Q: What does DFT (r2SCAN) give for ScHfAu4 in P4/mmm?
A: The lattice parameter a is 3.550 Å, the c-axis length is 8.715 Å, the calculated density is 15.29 g/cc and the mean NN distance is 2.883 Å.

Task: estimate the PET-OMAD-S (machine-learned potential) result for Ag2LiAsTe4 in #82.
Answer: stiffness matrix element C44 10.09 GPa, maximum phonon frequency at Γ (simulation cell) 351.2 cm⁻¹, Poisson's ratio (Voigt–Reuss–Hill average) 0.388, longitudinal sound velocity v_l (polycrystalline) 2.858 km s⁻¹, polycrystalline shear wave velocity 1.221 km s⁻¹ and θ_D from elastic constants 132.3 K

Task: estimate the DFT (r2SCAN) result for Hf3AuAl3Si2 in #189.
Answer: average volume per atom 16.9 Å3/atom

Q: What does r2SCAN+D3(BJ) give for ZrSn2S3Se3 in #146?
A: The directional harmonic mean hole mass ⟨1/m_h*⟩⁻¹ is 0.456 m₀.

Task: estimate the HISS result for Sc2InN in #166.
Answer: lowest optical phonon frequency at Γ (imaginary shown as negative) 106.5 cm⁻¹

Q: What does DFT (PBEsol) give for D022 tantalum trialuminide (-0.5% biaxial strain parallel to (100))?
A: The average volume per atom is 15.5 Å3/atom.
When unstrained TaAl3 (I4/mmm) is measured, the volume is 15.75 Å³/atom (293 K, diffraction).

Q: What does optB88-vdW give for In4AsPSb2 in Cm (+3.6% shear strain between [010] and [100])?
A: The energy difference ΔE with respect to the unstrained lattice is 2.146 meV per atom and the shear stress is 0.600 GPa.

Task: estimate the AM05 result for Hf2ZrC2N in I4mm.
Answer: theoretical band gap 0.00 eV

Task: estimate the BLYP result for La3In2 in Immm (remark: doubtful: it relaxed to a cell whose proportions differ from the given one's by over 8%; without LO-TO splitting).
Answer: highest-frequency Γ mode without LO–TO splitting 124 cm⁻¹

Q: What does DFT (PBEsol) give for SrInAlTeSe3 in Aem2?
A: The ΔH_f is -1.02 eV atom⁻¹.

Q: What does HSE06+D3(BJ) give for PdNiTe4 in #10 (+2.25% shear deformation between [001] and [010])?
A: The D(E) averaged from about 0.2 eV below to about 0.2 eV above E_F is 0.353 states/eV per atom, the energy difference ΔE with respect to the unstrained lattice is 1.897 meV per atom and the shear stress is 1.222 GPa.

Q: What does PBEsol+DMFT give for Ni2AgIn in #123?
A: The largest long-lived d-shell local moment in the paramagnetic state is 0.082 μB, the maximum equal-time d-shell moment is 0.968 μB and the quasiparticle mass renormalisation is 1.457.